Task: estimate the r2SCAN-L result for tetragonal MgLi₂SiTe₄ (I4̄2m, #121).
Answer: energy of formation -0.7 eV per atom

Task: estimate the r2SCAN meta-GGA result for trigonal CuZnO₂ (P3m1, #156) (uniaxially strained by -1% along [11̄00]).
Answer: lattice constant a 3.173 Å, lattice constant c 5.270 Å, density 5.771 g/cm³, mean distance to the nearest neighbour 1.940 Å, shortest distance from Zn to its first shell of neighbours 1.945 Å and longest distance from Zn to its first shell of neighbours 2.001 Å

Q: What does HSE06+D3(BJ) give for Sn3S2Te4 (P3m1) (+1.5% uniaxial strain along [11-20])?
A: The calculated band gap is 0.0 eV.

Q: What does r2SCAN meta-GGA give for Nb5Mn4Ru (P4/mmm) (+3% biaxial strain in the (001) plane, other dimensions held) (remark: doubtful: the average over energy may be far from the value at the Fermi level itself, and can even change the other way)?
A: The density of states within about 0.2 eV of the Fermi level is 0.431 states/eV per atom.

Q: What does GGA-PBEsol give for TaW2Mo3 (I4/mmm)?
A: The bulk modulus is 283 GPa.

Task: estimate the r2SCAN+rVV10 result for CTe2 (Pa-3) (at 2 GPa).
Answer: volume 30 Å³ per atom

Task: estimate the r2SCAN meta-GGA result for orthorhombic Sr₂Cu₃O₅ (Cmmm, #65).
Answer: longest distance from Sr to its first shell of neighbours 2.626 Å

Q: What does GGA-PBEsol give for trigonal SnSi₃ (P3m1, #156)?
A: The volume is 23 Å³ per atom.

Task: estimate the HSE06 hybrid DFT result for TiRhCoGe (R3m) (-1.6% biaxial strain in the (0001) plane).
Answer: calculated band gap 1.0 eV

Task: estimate the HSE06 hybrid DFT result for monoclinic ZnTiGeO₅ (C2/c, #15).
Answer: mean distance from the Zn site to its 7 nearest neighbours 2.333 Å

Q: What does r2SCAN meta-GGA give for cubic Ta₆PtAl (Pm3̄, #200) (constrained to the V₆PtAl lattice)?
A: The density of states within about 0.2 eV of the Fermi level is 1.050 states/eV per atom, the shear modulus (Hill average) is 173.0 GPa, the Young's modulus (Hill average) is 465.6 GPa, the elastic constant C11 is 856.6 GPa, the elastic constant C12 is 323.8 GPa and the elastic constant C44 is 128.7 GPa.

Task: estimate the PET-OMAD-S (machine-learned potential) result for trigonal HfTaVN₃ (P3m1, #156).
Answer: lowest optical phonon at the zone centre (negative if imaginary) 105.5 cm⁻¹

Q: What does AM05 give for cubic NaPbMnH₆ (F4̄3m, #216)?
A: The density of states within about 0.2 eV of the Fermi level is 0.373 states/eV per atom, the spin polarisation near the Fermi level is -100 % and the largest spin moment on one atom is 1.572 μB.

Q: What does PET-MAD-S 1.6 (machine-learned potential) give for ST12 elemental silicon?
A: The volume is 18 Å³ per atom.
Experiment gives Si (Fd-3m) a volume of 20.02 Å³/atom (298 K, diffraction).

Q: What does TM give for hexagonal Ru₂MoCrN₄ (P6̄m2, #187)?
A: The calculated band gap is 0.0 eV.

Task: estimate the vdW-DF3-opt2 result for D019 V₃Sn.
Answer: energy of formation 0.0 eV per atom
As measured, V3Sn (cubic, Pm-3n) has a formation enthalpy of -66.9 kJ/mol, or -0.173 eV/atom (298 K).

Task: estimate the r2SCAN meta-GGA result for orthorhombic TiRuAl (Amm2, #38) (uniaxially strained by +1.5% along [001]).
Answer: calculated band gap 0.0 eV

Q: What does r2SCAN meta-GGA give for tetragonal In₄AlSb₄As (I4̄m2, #119)?
A: The energy of formation is -0.3 eV per atom.

Q: What does BLYP give for orthorhombic BaYNaTe₃ (Cmcm, #63)?
A: The energy of formation is -1.5 eV per atom.

Q: What does r2SCAN+rVV10 give for hexagonal CdSc₂HfO₆ (P6̄m2, #187)?
A: The density of states within about 0.2 eV of the Fermi level is 0.101 states/eV per atom.

Task: estimate the GGA-PBEsol result for CoSn (C2/m).
Answer: volume 16 Å³ per atom

Q: What does HSE06 hybrid DFT give for Y4CNS2 (P2/m)?
A: The calculated band gap is 0.0 eV.

Q: What does GGA-PBEsol give for rhombohedral La₆MoO₁₂ (R3̄, #148)?
A: The volume is 16 Å³ per atom.

Task: estimate the r2SCAN meta-GGA result for hexagonal BaAg₂ (P6/mmm, #191).
Answer: volume 30 Å³ per atom
Measurements on BaAg2 (Imma) find a volume of 27.99 Å³/atom (293 K, diffraction).